Relaxed structures from a DFT study of interstitial Cr in GaSb (F-43m)

They can include metastable forms and reference structures, such as a clean host or a free molecule. Learned potentials proposed many of the starting structures, and made any amorphous part.

A periodic cell (CrGa27Sb27, charge +1, net moment 5 μB), relaxed in DD-RSH-CAM:
55
Lattice="9.157 0 -9.157 0 9.157 -9.157 9.157 9.157 0" pbc="T T T"
Sb 10.666 10.668 -16.804
Sb 13.718 13.726 -16.824
Sb 16.775 16.782 -16.803
Sb 10.646 13.726 -13.751
Sb 10.671 7.613 -13.748
Sb 13.72 10.646 -13.748
Sb 7.61 10.68 -13.746
Cr 13.729 13.713 -13.742
Sb 16.796 13.727 -13.741
Sb 13.723 16.8 -13.746
Ga 9.144 9.146 -12.252
Ga 6.155 6.16 -12.153
Ga 12.137 12.14 -12.16
Sb 10.674 4.565 -10.703
Sb 13.721 7.612 -10.7
Sb 10.637 10.635 -10.663
Sb 4.566 10.679 -10.702
Sb 16.775 10.667 -10.692
Sb 7.615 13.724 -10.698
Sb 13.726 13.727 -10.668
Sb 10.666 16.783 -10.692
Sb 7.664 7.662 -10.647
Ga 9.144 6.051 -9.166
Ga 6.058 9.144 -9.166
Ga 12.226 9.142 -9.17
Ga 9.143 12.217 -9.169
Ga 15.26 12.178 -9.159
Ga 12.179 15.26 -9.162
Sb 10.627 7.657 -7.686
Sb 7.648 10.635 -7.675
Sb 7.609 4.565 -7.635
Sb 4.562 7.612 -7.638
Sb 13.717 10.678 -7.636
Sb 10.669 13.724 -7.639
Ga 12.136 6.156 -6.176
Ga 6.15 12.139 -6.175
Ga 9.137 3.023 -6.129
Ga 6.088 6.09 -6.112
Ga 3.023 9.133 -6.13
Ga 9.141 9.142 -6.087
Ga 15.26 9.152 -6.129
Ga 12.196 12.203 -6.113
Ga 9.145 15.26 -6.13
Sb 4.563 4.57 -4.591
Sb 7.612 7.613 -4.589
Sb 10.673 10.677 -4.593
Ga 6.089 3.048 -3.066
Ga 3.04 6.09 -3.067
Ga 6.104 9.134 -3.05
Ga 12.182 9.152 -3.051
Ga 9.149 12.179 -3.05
Ga 9.139 6.104 -3.05
Ga 3.026 3.024 -0.02
Ga 6.106 6.103 -0.018
Ga 9.143 9.144 -0.011

A periodic cell (CrGa27Sb27, net moment 4 μB), relaxed in DD-RSH-CAM with forces of up to 0.17 eV/Å left:
55
Lattice="9.157 0 -9.157 0 9.157 -9.157 9.157 9.157 0" pbc="T T T"
Ga 12.203 12.203 -18.307
Sb 10.679 10.683 -16.789
Sb 13.74 13.739 -16.786
Sb 16.795 16.791 -16.788
Ga 12.207 9.164 -15.264
Sb 10.692 7.627 -13.753
Sb 7.636 10.693 -13.738
Sb 13.735 10.704 -13.734
Sb 10.682 13.739 -13.732
Cr 13.763 13.717 -13.745
Sb 16.866 13.766 -13.728
Sb 13.727 16.842 -13.736
Ga 6.12 6.122 -12.193
Ga 9.151 9.131 -12.243
Ga 15.26 9.162 -12.209
Ga 6.104 12.206 -12.209
Ga 9.156 15.268 -12.2
Ga 12.159 12.162 -12.11
Sb 10.695 4.571 -10.689
Sb 7.638 7.644 -10.678
Sb 13.742 7.624 -10.69
Sb 10.638 10.636 -10.65
Sb 4.575 10.694 -10.677
Sb 16.784 10.687 -10.685
Sb 7.628 13.737 -10.686
Sb 10.675 16.791 -10.672
Sb 13.729 13.762 -10.622
Ga 9.139 6.072 -9.179
Ga 6.073 9.133 -9.165
Ga 12.232 9.149 -9.161
Ga 18.306 9.16 -9.159
Ga 9.154 12.214 -9.161
Ga 15.262 12.195 -9.151
Ga 6.114 15.268 -9.154
Ga 12.176 15.254 -9.138
Sb 10.635 7.661 -7.681
Sb 7.668 10.635 -7.677
Sb 7.624 4.575 -7.624
Sb 4.561 7.63 -7.625
Sb 13.739 10.678 -7.627
Sb 10.685 13.72 -7.629
Ga 12.156 6.186 -6.156
Ga 6.119 0.006 -6.116
Ga 9.159 3.049 -6.112
Ga 6.096 6.104 -6.106
Ga 9.156 9.148 -6.083
Ga 6.22 12.165 -6.15
Ga 12.213 12.199 -6.104
Ga 9.177 15.254 -6.137
Sb 4.58 4.574 -4.58
Sb 7.623 7.626 -4.574
Sb 10.691 10.677 -4.577
Ga 3.054 6.101 -3.061
Ga 3.034 0.008 -3.032
Ga 9.17 12.187 -3.048

A periodic cell (CrGa27Sb27, charge +4, net moment 2 μB), relaxed in DD-RSH-CAM with forces of up to 0.20 eV/Å left:
55
Lattice="9.157 0 -9.157 0 9.157 -9.157 9.157 9.157 0" pbc="T T T"
Sb 10.729 10.703 -16.755
Sb 13.745 13.723 -16.785
Sb 16.773 16.762 -16.775
Ga 15.252 12.218 -15.252
Ga 9.157 6.113 -15.236
Ga 12.199 9.144 -15.233
Sb 10.641 13.679 -13.762
Sb 13.795 16.858 -13.822
Sb 10.674 7.616 -13.721
Sb 7.64 10.703 -13.668
Sb 13.738 10.665 -13.74
Sb 16.777 13.726 -13.741
Ga 9.163 3.076 -12.206
Ga 6.143 6.121 -12.217
Ga 12.193 6.109 -12.2
Ga 9.154 9.14 -12.194
Ga 15.236 9.143 -12.206
Ga 12.196 12.152 -12.204
Cr 12.241 15.392 -12.164
Sb 10.673 4.577 -10.679
Sb 7.613 7.634 -10.662
Sb 13.723 7.609 -10.684
Sb 10.66 10.66 -10.667
Sb 16.755 10.698 -10.731
Sb 7.62 13.72 -10.656
Sb 4.592 10.695 -10.645
Sb 13.762 13.657 -10.63
Sb 10.58 16.851 -10.597
Ga 12.202 3.083 -9.161
Ga 9.159 6.118 -9.166
Ga 15.243 6.115 -9.16
Ga 12.196 9.139 -9.168
Ga 6.176 3.003 -9.065
Ga 3.028 6.123 -9.084
Ga 6.104 9.175 -9.131
Ga 9.15 12.213 -9.144
Ga 9.047 0.152 -9.039
Sb 7.624 4.628 -7.616
Sb 4.578 7.639 -7.616
Sb 10.663 7.631 -7.627
Sb 7.624 10.686 -7.619
Sb 13.664 10.697 -7.646
Sb 10.654 13.727 -7.614
Ga 6.197 0.156 -6.195
Ga 9.084 3.015 -6.156
Ga 12.207 6.112 -6.151
Ga 3.039 3.078 -6.079
Ga 6.076 6.12 -6.076
Ga 9.14 9.169 -6.104
Sb 4.562 4.579 -4.565
Sb 7.623 7.63 -4.579
Sb 10.653 10.687 -4.591
Ga 3.043 0.089 -3.028
Ga 6.077 3.084 -3.036
Ga 9.098 6.112 -3.034

A periodic cell (CrGa27Sb27, charge +3, net moment 3 μB), relaxed in DD-RSH-CAM:
55
Lattice="9.157 0 -9.157 0 9.157 -9.157 9.157 9.157 0" pbc="T T T"
Sb 10.729 10.701 -16.759
Sb 13.735 13.728 -16.782
Sb 16.774 16.755 -16.777
Ga 15.246 12.215 -15.258
Ga 9.157 6.118 -15.239
Ga 12.199 9.138 -15.233
Sb 13.809 16.856 -13.838
Sb 10.678 7.614 -13.718
Sb 7.646 10.705 -13.671
Sb 13.739 10.666 -13.742
Sb 10.651 13.692 -13.748
Sb 16.77 13.73 -13.749
Ga 9.154 3.083 -12.209
Ga 6.14 6.103 -12.191
Ga 12.197 6.099 -12.2
Ga 9.161 9.136 -12.198
Ga 15.233 9.14 -12.201
Ga 12.195 12.139 -12.202
Cr 12.258 15.431 -12.148
Sb 10.672 4.575 -10.681
Sb 7.614 7.642 -10.662
Sb 13.717 7.614 -10.683
Sb 4.58 10.683 -10.666
Sb 10.655 10.664 -10.659
Sb 16.762 10.693 -10.725
Sb 7.619 13.73 -10.653
Sb 13.758 13.652 -10.634
Sb 10.567 16.85 -10.585
Ga 12.207 3.079 -9.168
Ga 9.162 6.117 -9.174
Ga 15.237 6.116 -9.159
Ga 12.199 9.138 -9.167
Ga 6.181 3.002 -9.054
Ga 3.049 6.113 -9.085
Ga 6.102 9.178 -9.139
Ga 9.146 12.213 -9.146
Ga 9.045 0.137 -9.031
Sb 7.629 4.635 -7.614
Sb 4.585 7.646 -7.615
Sb 10.651 7.645 -7.632
Sb 7.618 10.694 -7.621
Sb 13.672 10.688 -7.631
Sb 10.653 13.729 -7.618
Ga 6.21 0.139 -6.189
Ga 9.096 3.025 -6.154
Ga 12.191 6.119 -6.154
Ga 3.037 3.081 -6.081
Ga 6.077 6.116 -6.075
Ga 9.136 9.175 -6.106
Sb 4.563 4.578 -4.564
Sb 7.616 7.645 -4.583
Sb 10.654 10.688 -4.587
Ga 3.031 0.058 -3.041
Ga 6.082 3.082 -3.036
Ga 9.094 6.113 -3.048

A periodic cell (CrGa27Sb27, charge +4, net moment 4 μB), relaxed in DD-RSH-CAM with forces of up to 0.14 eV/Å left:
55
Lattice="9.157 0 -9.157 0 9.157 -9.157 9.157 9.157 0" pbc="T T T"
Sb 13.731 13.723 -16.869
Sb 10.68 10.665 -16.806
Sb 16.779 16.779 -16.808
Ga 12.184 9.181 -15.271
Ga 9.179 12.2 -15.272
Ga 18.296 15.299 -15.284
Sb 10.683 7.611 -13.741
Sb 7.628 10.679 -13.742
Sb 13.736 10.694 -13.735
Sb 10.714 13.723 -13.73
Cr 13.729 13.685 -13.744
Sb 16.756 13.72 -13.742
Sb 13.735 16.763 -13.736
Ga 9.152 9.165 -12.254
Ga 15.289 9.18 -12.199
Ga 18.295 12.2 -12.199
Ga 9.174 15.3 -12.185
Ga 6.16 6.186 -12.093
Ga 12.144 12.161 -12.066
Sb 10.68 4.567 -10.716
Sb 13.738 7.622 -10.713
Sb 4.591 10.67 -10.709
Sb 16.789 10.669 -10.666
Sb 7.646 13.72 -10.703
Sb 10.691 16.78 -10.664
Sb 7.689 7.671 -10.619
Sb 10.628 10.607 -10.633
Sb 13.742 13.728 -10.601
Ga 9.155 0.005 -9.158
Ga 9.158 6.061 -9.157
Ga 6.058 9.164 -9.154
Ga 12.256 9.165 -9.162
Ga 9.158 12.245 -9.158
Ga 6.134 3.034 -9.109
Ga 3.025 6.138 -9.11
Sb 10.628 7.669 -7.697
Sb 7.687 10.605 -7.685
Sb 7.636 4.568 -7.598
Sb 4.577 7.622 -7.6
Sb 13.724 10.671 -7.607
Sb 10.666 13.721 -7.611
Ga 12.156 6.188 -6.222
Ga 6.177 12.156 -6.245
Ga 6.125 0.009 -6.121
Ga 3.047 3.077 -6.094
Ga 6.102 6.119 -6.09
Ga 9.165 9.162 -6.063
Sb 4.579 4.564 -4.578
Sb 7.631 7.61 -4.573
Sb 10.686 10.678 -4.575
Ga 6.112 3.076 -3.063
Ga 3.058 6.12 -3.067
Ga 3.032 0.009 -3.036
Ga 3.023 3.031 -0.047
Ga 6.132 6.136 -0.045

A periodic cell (CrGa27Sb27, charge +3, net moment 5 μB), relaxed in DD-RSH-CAM with forces of up to 0.16 eV/Å left:
55
Lattice="9.157 0 -9.157 0 9.157 -9.157 9.157 9.157 0" pbc="T T T"
Sb 10.719 10.7 -16.75
Sb 13.735 13.722 -16.783
Sb 16.778 16.764 -16.779
Ga 15.251 12.216 -15.258
Ga 9.154 6.118 -15.243
Ga 12.205 9.144 -15.241
Sb 10.649 13.684 -13.751
Sb 13.817 16.876 -13.834
Sb 10.675 7.614 -13.721
Sb 7.648 10.7 -13.679
Sb 13.735 10.662 -13.737
Sb 16.776 13.718 -13.739
Ga 9.155 3.078 -12.205
Ga 6.104 6.123 -12.227
Ga 12.198 6.107 -12.2
Ga 9.153 9.141 -12.192
Ga 15.241 9.148 -12.204
Ga 12.198 12.166 -12.197
Cr 12.244 15.414 -12.158
Sb 10.671 4.573 -10.676
Sb 7.605 7.619 -10.672
Sb 13.72 7.615 -10.68
Sb 4.574 10.674 -10.667
Sb 10.659 10.658 -10.662
Sb 16.755 10.693 -10.713
Sb 7.617 13.721 -10.66
Sb 13.765 13.653 -10.628
Sb 10.567 16.872 -10.577
Ga 12.205 3.079 -9.162
Ga 9.156 6.127 -9.164
Ga 15.243 6.121 -9.157
Ga 12.195 9.146 -9.157
Ga 6.162 3.031 -9.078
Ga 3.015 6.124 -9.127
Ga 6.098 9.172 -9.142
Ga 9.142 12.213 -9.144
Ga 9.057 0.15 -9.047
Sb 7.628 4.618 -7.612
Sb 4.57 7.622 -7.629
Sb 10.664 7.625 -7.62
Sb 7.618 10.675 -7.621
Sb 13.685 10.692 -7.642
Sb 10.658 13.716 -7.618
Ga 6.197 0.149 -6.185
Ga 9.105 3.042 -6.137
Ga 3.037 3.077 -6.083
Ga 6.08 6.127 -6.081
Ga 12.219 6.128 -6.121
Ga 9.14 9.172 -6.101
Sb 4.566 4.572 -4.568
Sb 7.625 7.625 -4.573
Sb 10.661 10.676 -4.579
Ga 3.038 0.046 -3.044
Ga 6.082 3.079 -3.035
Ga 9.124 6.125 -3.02
